DFT results

ordered Cd0.5Zn0.5S (R3m), -2% biaxial strain in the (0001) plane by PET-OMAD-S (machine-learned potential) -> atomic volume 21 Å^3/atom
Pt (Im-3m) by MACE-MPA-0 (machine-learned potential) -> atomic volume 16 Å^3/atom; vs expt.: Pt (Fm-3m): volume = 15.08 Å³/atom (diffraction)
Ba2TiPbO6 (Amm2), -1.5% biaxial strain in the (001) plane by SevenNet-0 (machine-learned potential) -> atomic volume 15 Å^3/atom
Ba2FeNbO6 (P4/mmm), -2% biaxial strain in the (110) plane by PET-OMat-S (machine-learned potential) (remark: not the ground state) -> atomic volume 14 Å^3/atom
Li2ZrWO6 (R3) by PET-MAD-S 1.6 (machine-learned potential) -> atomic volume 11 Å^3/atom
Ga3As2Sb (P2/m) by MACE-MPA-0 (machine-learned potential) -> atomic volume 21 Å^3/atom
VTaO4 (Cmmm), at 20 GPa by PBEsol -> atomic volume 10 Å^3/atom
Fe (Fm-3m) by EAM (force field) -> atomic volume 12 Å^3/atom; vs expt.: volume = 11.58 Å³/atom (diffraction)
NaBaZrBiO6 (P42/mmc) by PBE -> atomic volume 15 Å^3/atom
WNi2Al (Fm-3m), at 16 GPa by PBE -> atomic volume 12 Å^3/atom
BaZrO2 (R3m), -3% uniaxial strain along [0001] by PBE -> atomic volume 21 Å^3/atom
In3GaTe2Se2 (P3m1), +0.8% biaxial strain in the (0001) plane by rev-vdW-DF2 -> atomic volume 32 Å^3/atom